With r²SCAN, we obtain for PtAgRhAl [#47] a formation energy of -0.41 eV/atom.
Calculations on GdGa$_{3}$O$_{6}$ [#8] (+3.6% biaxial strain in the (001) plane, other dimensions held) with GGA-PBE yield a largest local magnetic moment (spin contribution) of 6.767 μ_B, a strain energy of 26.41 meV/atom and an average in-plane normal stress (+ tensile, − compressive) of 8.851 GPa.
Calculations on ordered Sn$_{0.0625}$Ge$_{0.1875}$Si$_{0.75}$ [#8] (+0.8% biaxial strain in the (100) plane) with HSE06@PBE (remark: doubtful: the step to a band edge, which was taken from another method's bands, may not hold here) yield a computed E$_{g}$^dir of 0.965 eV.
Calculations on PdSn [#166] with PET-OMat-S (machine-learned potential) yield an energy per atom referenced to the Pnma structure of 159.2 meV/atom.
With LDA, we obtain for ordered InSe$_{0.75}$S$_{0.25}$ [#221] (+3% uniaxial strain along [111]) a minimum optical phonon frequency ω$_{min}$ at the Γ point (imaginary modes negative) of 33.71 cm-1.
Calculations on Ta2ZrC3 [P-3m1] with PET-MAD-S 1.6 (machine-learned potential) yield a formation energy of -0.87 eV/atom.
Calculations on sodium hydride (NaH) [#225] (+0.5% biaxial strain in the (001) plane) with LDA yield an atomic volume of 12.8 Å³/atom. Experimentally, unstrained NaH (Fm-3m) has a volume of 14.53 Å³/atom (diffraction).
Calculations on Sn$_{2}$PbSi$_{5}$ [#35] with GFN1-xTB (tight binding) (remark: without LO-TO splitting) yield an ω$_{max}$(Γ) of 438 cm-1.
Calculations on Ba$_{2}$Sr$_{2}$V$_{2}$O$_{9}$ [#176] with PBE+U yield a largest local magnetic moment (spin contribution) of 0.000 μ_B.
Calculations on Mg$_{2}$ZnO$_{3}$ [#71] with mBJ yield a computed E$_{g}$^dir of 5.210 eV.
With vdW-DF, we obtain for ordered Cd$_{0.5}$Hg$_{0.5}$I$_{2}$ [#115] a computed E$_{g}$^dir of 1.566 eV.
With HSE06@PBE, we obtain for Al$_{4}$AsPSb$_{2}$ [#6] (at 3 GPa) a computed energy gap of 1.19 eV.
With SevenNet-0 (machine-learned potential), we obtain for BaPbSn$_{2}$O$_{6}$ [#123] (-0.5% uniaxial strain along [001]) an atomic volume of 14.3 Å³/atom.
With GGA-PBE, we obtain for WVO$_{4}$ [#51] (+1% uniaxial strain along [100]) a net magnetic moment μ of 0.22 μB per atom.
With r²SCAN, we obtain for RuCu$_{2}$Al$_{6}$ [#139] (at 3 GPa) a relative volume change of -2.557 %.
With HSEsol, we obtain for TiGe$_{2}$O$_{6}$ [#21] a computed energy gap of 5.53 eV.
Calculations on CaF2-type nickel disilicide with LAK yield an electronic DOS in a window of about ±0.2 eV centered on the Fermi energy of 0.271 states/eV per atom and a mean Fermi velocity ⟨v$_{F}$⟩ of 6.670 10⁵ m/s.
With GGA-PBE, we obtain for rock-salt InN [Fm-3m] an atomic volume of 13.0 Å³/atom. In the lab, InN (P63mc) shows a volume of 15.39 Å³/atom (diffraction).
Calculations on Mg2RuRhNi4C2 [I4/mmm] with PET-OMat-S (machine-learned potential) yield an incompressibility of 183 GPa.
With AM05, we obtain for AuCuCl2 [P4/mmm] (on the lattice of AgCuCl2) a mean Fermi velocity ⟨v$_{F}$⟩ of 3.566 10⁵ m/s.
Calculations on Hf2Zr3N5 [I4/mmm] with LDA yield an atomic volume of 11.4 Å³/atom.
Calculations on InAl$_{2}$As$_{3}$ [#156] with PET-MAD-S 1.6 (machine-learned potential) yield a formation energy of -0.51 eV/atom.
With MACE-MPA-0 (machine-learned potential), we obtain for β-Mn2V2O7 [C2/m] (-1.2% uniaxial strain along [010]) an atomic volume of 13.5 Å³/atom. When unstrained Mn2V2O7 (C2/m) is measured, the volume is 12.85 Å³/atom (diffraction).
Calculations on Ga$_{3}$AlP$_{3}$As [#8] (+1.6% biaxial strain in the (001) plane) with GFN1-xTB (tight binding) yield a strain energy of 3.424 meV/atom and an average in-plane normal stress (+ tensile, − compressive) of 1.504 GPa.
With GGA-PBEsol, we obtain for sphalerite (zinc sulfide) (remark: doubtful: it includes the strain energy of another functional's geometry) a formation energy of -0.81 eV/atom. As measured, it has a formation enthalpy of -203 kJ/mol (zinc blende, 298 K).
With MACE-MPA-0 (machine-learned potential), we obtain for Mn2CoAgSb2 [R3m] a formation energy of 0.04 eV/atom.
With GGA-PBEsol, we obtain for Fe3ZnC [Pm-3m] a formation energy of -0.04 eV/atom.
With GGA-PBEsol, we obtain for NbZrO$_{4}$ [#115] a minimum optical phonon frequency ω$_{min}$ at the Γ point (imaginary modes negative) of 69.45 cm-1.
With GGA-PBEsol, we obtain for Sc$_{2}$MnSe$_{4}$ [#227] (-1.5% uniaxial strain along [001]) a largest local magnetic moment (spin contribution) of 4.047 μ_B, a strain energy of 0.625 meV/atom and an applied uniaxial stress (σ > 0 for tension) of -0.529 GPa. In experiments on unstrained Sc2MnSe4 (Fd-3m), the ordered moment is 3.57 μB (for Mn, 1.25 K, neutron powder diffraction).
Calculations on a free-standing 2D crystal of magnesium bromide (MgBr$_{2}$) with LDA yield an electron affinity χ of 3.14 eV.
Calculations on a free-standing 2D crystal of gallium selenide (GaSe) (+1% uniaxial strain along a shortest lattice vector) with r²SCAN yield an ionisation energy of 6.05 eV.
With MS2, we obtain for Ir$_{3}$CdN [#221] an electronic DOS in a window of about ±0.2 eV centered on the Fermi energy of 0.840 states/eV per atom.